Task: estimate the PET-MAD-S 1.6 (machine-learned potential) result for ordered AgGa0.5Al0.5S2 (Ama2).
Answer: largest normal-mode wavenumber at the simulation cell's Brillouin-zone center 447.1 cm^-1 and relative energy E_rel (reference: I-4 ordering) 103.0 meV atom⁻¹

Task: estimate the DFT-PBEsol result for a freestanding sheet of ZrSnS2Se2 (+1% uniaxial strain along the shortest lattice vector) (remark: doubtful).
Answer: vacuum work function 6.10 eV

Q: What does DFT-PBEsol give for ZnSiN2 (P3m1)?
A: The calculated electronic band gap is 0.74 eV.

Task: estimate the MS2 result for white tin (Sn).
Answer: average volume per atom 26.5 Å³ per atom
As measured, it has a volume of 27.05 Å³/atom (diffraction).

Task: estimate the DFT-PBEsol result for ScVAlAs (Pm) (+1.12% shear strain between [100] and [010]).
Answer: D(E) averaged from about 0.2 eV below to about 0.2 eV above E_F 0.486 states/eV per atom, elastic strain energy 0.374 meV atom⁻¹ and τ 0.657 GPa

Q: What does PET-OMat-S (machine-learned potential) give for YTl2GaSe4 (P2/m)?
A: The shear modulus (VRH average) is 14.59 GPa and the VRH Young's modulus is 38.85 GPa.

Task: estimate the DFT (LDA) result for the Mn-Fe-Ni compound MnFeNi6 (P4/mmm).
Answer: D(E) averaged from about 0.2 eV below to about 0.2 eV above E_F 0.893 states/eV per atom, spin polarization near E_F -17.19 % and largest on-site spin moment 2.950 Bohr magnetons

Q: What does SevenNet-l3i5 (machine-learned potential) give for Ba3ZrTi2O9 (barium zirconium titanium oxide) (P4mm)?
A: The average volume per atom is 14.0 Å³ per atom.

Q: What does PBE+U give for In2V2O3S3 (C2) (spins alternating (010) planes) (remark: doubtful: it includes the strain energy of another functional's geometry)?
A: The energy difference E − E_FM (reference initialized as FM) is -11.37 meV per V atom.

Q: What does DFT-r2SCAN give for CrB-type YGe?
A: The D(E) averaged from about 0.2 eV below to about 0.2 eV above E_F is 0.456 states/eV per atom and the mean magnitude of the group velocity on the Fermi surface is 5.003 10⁵ m/s.

Task: estimate the DFT-HSE06 result for Mo3InTe3 (molybdenum indium telluride) (P63/m) (uniaxial strain ∥ [11-20]: +2%).
Answer: calculated electronic band gap 0.00 eV
When unstrained Mo3InTe3 (P63/m) is measured, the band gap is 0 eV (a metal, no gap).

Q: What does DFT (LDA) give for CuHfN2 (copper hafnium nitride) (P3m1) (uniaxial strain ∥ [0001]: -1.5%)?
A: The D(E) averaged from about 0.2 eV below to about 0.2 eV above E_F is 0.823 states/eV per atom, the mean magnitude of the group velocity on the Fermi surface is 2.665 10⁵ m/s and the elastic strain energy is 2.823 meV atom⁻¹.

Q: What does DFT-r2SCAN give for AlYSc2O6 (R32)?
A: The harmonic average of the effective mass of holes over crystal directions is 0.820 m_0.

Task: estimate the HSE06@PBE result for ordered Ga0.25Al0.75As (Amm2).
Answer: calculated min. direct gap 1.871 eV
In experiments on Ga0.25Al0.75As (alloy, F-43m), the smallest direct gap is 2.42 eV (300 K, Schottky barrier photoresponse).

Task: estimate the TPSS result for the Mo-Co-Al compound MoCoAl10 (R-3) (+2.4% (0001) biaxial strain).
Answer: D(E) averaged from about 0.4 eV below to about 0.4 eV above E_F 0.469 states/eV per atom, elastic strain energy 9.812 meV atom⁻¹ and average in-plane stress (σ_xx + σ_yy)/2 (tensile > 0) 4.233 GPa

Q: What does PET-MAD-S 1.6 (machine-learned potential) give for La2ZrN2S2 (P-6m2)?
A: The average volume per atom is 20.5 Å³ per atom.